Formula & Symmetry & Case & lab value & Theory & Atomic volume [A^3/atom] \\
\hline
rhombohedral ordered Cd0.75Zn0.25Se0.25Te0.75 & #160 & under biaxial strain of -1.5% in the (10-10) plane & - & r2SCAN+D3(BJ)-ATM & 31.0 \\
trigonal CsK2ScP2O8 & #164 & under uniaxial strain of +2.4% in the [11-20] direction & unstrained CsK2ScP2O8 (P-3m1): volume = 14.72 Å³/atom (293 K, diffraction) & PET-OMAD-S (machine-learned potential) & 14.8 \\
monoclinic ordered In0.75Ga0.25As0.75Sb0.25 & #8 & - & - & SevenNet-0 (machine-learned potential) & 29.7 \\
rhombohedral BaRhZn2 & #166 & - & - & DFT-PBEsol & 22.7 \\
Ti3W2Si2C7 & R3m & - & - & SevenNet-l3i5 (machine-learned potential) & 12.3 \\
rhombohedral YNiGe2 & #166 & - & - & PET-OMat-S (machine-learned potential) & 17.8 \\
trigonal gadolinium oxyselenide (Gd2O2Se) & #164 & - & volume = 17.81 Å³/atom (diffraction) & DFT-HSE06 & 18.0 \\
monoclinic ordered SiSe1.5S0.5 & #5 & - & - & PBEsol+D3(BJ) & 22.8 \\
triclinic Ga2TeSH2 & #1 & - & - & PET-OMat-S+D3(BJ) (machine-learned potential) & 21.1 \\
MgSnO3 & C2/m & - & - & PET-MAD-S 1.6 (machine-learned potential) & 11.8 \\
rhombohedral LaPdAu2 & #160 & - & - & AM05 & 21.2 \\
trigonal ordered Cs1.5Na0.5Mo0.5W0.5O4 & #156 & - & - & AM05 & 20.3 \\
hexagonal molybdenum mononitride (MoN) & #194 & at a pressure of 6 GPa & MoN (P63mc) at ambient pressure: volume = 10.01 Å³/atom (diffraction) & DFT-HSE06 & 9.6 \\
tetragonal ordered Ge0.625Si0.375 & #115 & - & - & GFN1-xTB (tight binding) & 23.3 \\
trigonal Nb4W5 & #164 & - & - & optB88-vdW & 16.9 \\
orthorhombic RuRhPtAl3 & #38 & under biaxial strain of +1.5% in the (001) plane & - & HSE12 & 13.6 \\
cubic VMo & #221 & - & - & DFT-PBEsol & 14.0 \\
NaGaS2 & I4/mcm & - & - & DFT-PBEsol & 21.5 \\
Cs3RbAu2P2 & Pm & - & - & DFT-PBEsol & 32.6 \\
hexagonal LaPt2Zn3 & #191 & - & - & DFT-HSE06 & 18.4 \\
AgCuHgSnTe4 & I-4 & - & - & PET-OMAD-S (machine-learned potential) & 31.3 \\
cubic ZrNbAl4 & #216 & under biaxial strain of +1% in the (001) plane & - & DFT-r2SCAN & 16.9 \\
triclinic VNi5 & #2 & - & - & DFT-HSE06 & 10.7 \\
LaSeF & P-6m2 & - & - & DFT-r2SCAN & 21.4 \\
trigonal V2O & #164 & - & - & DFT (LDA) & 9.9 \\
chalcopyrite lithium indium diselenide & - & - & - & DFT-PBEsol & 25.8 \\
tetragonal CuGa3As2Te2 & #115 & under biaxial strain of +0.5% in the (110) plane & - & PET-OMat-S+D3(BJ) (machine-learned potential) & 25.0 \\
monoclinic Ag2HgGeS3Te & #8 & under biaxial strain of +1.5% in the (001) plane & - & SevenNet-0 (machine-learned potential) & 26.2 \\
orthorhombic Zr3Ir2NiZnAl2 & #38 & - & - & DFT-r2SCAN & 16.7 \\
tetragonal BeScAlSe4 & #82 & - & - & DFT (LDA) & 23.3 \\
cubic LaAu5 & #216 & - & - & DFT-PBEsol & 19.7 \\
orthorhombic TiTaMnRu & #35 & - & - & DFT-r2SCAN & 14.3 \\